EuNiO3 (Pnma) was studied in DFT-PBE, where its volume per atom equals 11 A^3/atom.
Within r2SCAN+U, Li2CrMoO4 (Imma) is found to have a volume per atom of 10 A^3/atom.
Within DFT (r2SCAN), MoAc$_{2}$H$_{6}$ (Fm$\bar{3}$m, #225) is found to have a volume per atom of 13 A^3/atom.
Sn$_{2}$Ga$_{2}$La (P4/nmm, #129) was studied in DFT-PBE, where its volume per atom equals 26 A^3/atom.
Within DFT-PBE, AgBa$_{2}$BSe$_{4}$ (I$\bar{4}$2m, #121) is found to have a total magnetic moment per atom of 0.0 μB per atom.
Be$_{2}$As$_{2}$O$_{7}$ (Pm, #6) was studied in hybrid DFT (HSE06), where its calculated min. direct gap equals 3.99 eV.
Rb$_{5}$Te$_{2}$Br (Imm2, #44) was studied in r2SCAN+rVV10, where its heat of formation equals -1.3 eV atom⁻¹.
Within r2SCAN+rVV10, PdK$_{2}$Br$_{5}$ (P4/mmm, #123) is found to have a total magnetic moment per atom of 0.0 μB per atom.
TaUBiO$_{6}$ (P$\bar{1}$, #2) was studied in DFT (r2SCAN), where its density ρ equals 9.88 g/cm^3, its decomposition energy (negative if stable) equals 64 meV/atom and its cohesive energy of the solid equals 6.43 eV atom⁻¹.
AuKTe (Imma, #74) was studied in hybrid DFT (HSE06), where its calculated band gap equals 1.3 eV.
Ir$_{2}$MoV$_{3}$B$_{4}$ (Pmm2, #25) was studied in DFT (r2SCAN), where its total magnetic moment per atom equals 0.0 μB per atom.
Within DFT-PBE, CdTmCsTe$_{3}$ (Cmcm, #63) is found to have a volume per atom of 39 A^3/atom. In the lab, it shows a volume of 36.54 Å³/atom (293 K, diffraction).
IrLaSi (P4/nmm, #129) was studied in r2SCAN+rVV10, where its density ρ equals 9.23 g/cm^3, its decomposition energy (negative if stable) equals 71 meV/atom, its cohesive energy of the solid equals 6.55 eV atom⁻¹ and its total DOS at the Fermi energy equals 0.15 per eV per atom.
Sr$_{2}$BN$_{2}$I (P6$_{3}$/mmc, #194) was studied in r2SCAN+rVV10, where its volume per atom equals 23 A^3/atom. As measured, Sr2BN2I (P21/m) has a volume of 23.97 Å³/atom (diffraction).
Within DFT (r2SCAN), Li2LaBO4 (I-42m) is found to have a heat of formation of -2.8 eV atom⁻¹.
MnCuCs$_{2}$S$_{4}$ (Fddd, #70) was studied in DFT-PBE, where its maximum local magnetic moment equals 1.71 μB, its saturation magnetic polarisation J$_{s}$ equals 0.00 T and its magnetic energy difference ΔE = E$_{other}$ − E$_{FM}$ (lowest-energy other order) equals -12 meV per magnetic atom.
Within r2SCAN+rVV10, Zn$_{4}$KAs$_{3}$ (R3m, #160) is found to have a modulus of rigidity of 26.6 GPa and a Young's modulus (Y) of 67.6 GPa.
Within DFT (r2SCAN), NpCsO$_{4}$ (Pbam, #55) (spin polarisation off) is found to have a heat of formation of -2.6 eV atom⁻¹.
Within hybrid DFT (HSE06), VKCl$_{3}$ (P$\bar{1}$, #2) is found to have a calculated min. direct gap of 4.41 eV.
tetragonal FeU₂Sb₄ (P-4m2) was studied in DFT-PBE, where its volume per atom equals 24 A^3/atom.
Sn$_{4}$PdK$_{4}$ (C2/c, #15) was studied in DFT-PBE, where its calculated min. direct gap equals 0.59 eV.
Within DFT (r2SCAN), tetragonal Be₂EuN₂ (I4/mcm) is found to have a density ρ of 5.76 g/cm^3, a decomposition energy (negative if stable) of -85 meV/atom, a cohesive energy of the solid of 5.12 eV atom⁻¹ and a total DOS at the Fermi energy of 0.09 per eV per atom.
Within hybrid DFT (HSE06), ZnSm$_{2}$BaO$_{5}$ (Pnma, #62) (remark: 4f moments left out) is found to have a total magnetic moment per atom of 0.0 μB per atom.
ScPtSn (Pnma) was studied in DFT (r2SCAN), where its heat of formation equals -1.0 eV atom⁻¹.